Simulation summary

NiMoGeSi (#11)
functional: DFT (PBE)
volume: 14.5 Å³/atom

Mg2Ba (#194)
functional: DFT-LDA
volume: 30.9 Å³/atom
observed: volume 34.04 Å³/atom (293 K, diffraction)